Simulation summary

Calculations on Ga2Ca5Sb6 in #55 with r2SCAN yield a calculated bandgap energy of 0.13 eV. When Ga2Ca5Sb6 (Pbam) is measured, the optical gap is 0.43 eV (Ca5Ga2As6 type, optical absorption).
With HSE06, we obtain for GePo in #198 a calculated bandgap energy of 0.67 eV.
With HSE06, we obtain for NaTl2AgMo9Se11 in Cc a calculated bandgap energy of 1.53 eV.
Calculations on LiIrIn2 in Fm-3m with r2SCAN+rVV10 yield a calculated bandgap energy of 0.00 eV.
With r2SCANh, we obtain for SnZnS2 in #186 a calculated bandgap energy of 1.53 eV.
With HSE06, we obtain for Zn4P2Te in Fd-3m a calculated bandgap energy of 0.53 eV.
Calculations on ScS in P63/mmc (no spin) with r2SCAN yield a calculated bandgap energy of 0.00 eV. When ScS (Fm-3m) is measured, the band gap is 0 eV (a metal, no gap).
Calculations on Pt7Se8 in #164 with rev-vdW-DF2 yield a calculated bandgap energy of 0.00 eV.
With HSE06, we obtain for SnAs2S2 in #166 a calculated bandgap energy of 0.27 eV.
Calculations on SnP2 in P-421m with HSE06 yield a calculated bandgap energy of 1.46 eV.
Calculations on ThCuPSe in P3m1 with HSE06 with spin-orbit coupling yield a calculated bandgap energy of 1.63 eV.
With HSE06, we obtain for TbCsO2 in #194 (remark: 4f levels left out) a calculated bandgap energy of 4.21 eV.
Calculations on MgTm5CaS8 in #71 with r2SCAN (remark: 4f levels left out) yield a calculated bandgap energy of 0.00 eV.
With GW (G₀W₀@r2SCAN), we obtain for CrBe3N4 in #215 (start: r²SCAN) a calculated bandgap energy of 2.91 eV.
Calculations on beryllium oxide (BeO) in #216 with DD-RSH-CAM yield a calculated bandgap energy of 10.92 eV. Measurements on BeO (P63mc) find a band gap of 10.6 eV.
Calculations on KAuS in Pnma with HSE06 yield a calculated bandgap energy of 2.93 eV.
Calculations on TiGeCl6 in R3 with HSE06 yield a calculated bandgap energy of 2.51 eV.
With HSE06, we obtain for Ag2Pb2Te2Se in R-3m a calculated bandgap energy of 1.00 eV.
With r2SCAN, we obtain for PdPtSe2 in P42/m a calculated bandgap energy of 0.00 eV.
Calculations on Tl2GaTiAs3O12 in #9 with HSE06 yield a calculated bandgap energy of 2.84 eV.
With r2SCAN, we obtain for BiRuF6 in R-3 a calculated bandgap energy of 0.84 eV.
Calculations on V6O7 in #148 with r2SCAN yield a calculated bandgap energy of 0.18 eV.
With HSE06, we obtain for Y4Sb3O16As in #5 a calculated bandgap energy of 4.63 eV.
Calculations on RhGa2ScO6 in #2 with G0W0 with spin-orbit coupling yield a calculated bandgap energy of 3.15 eV.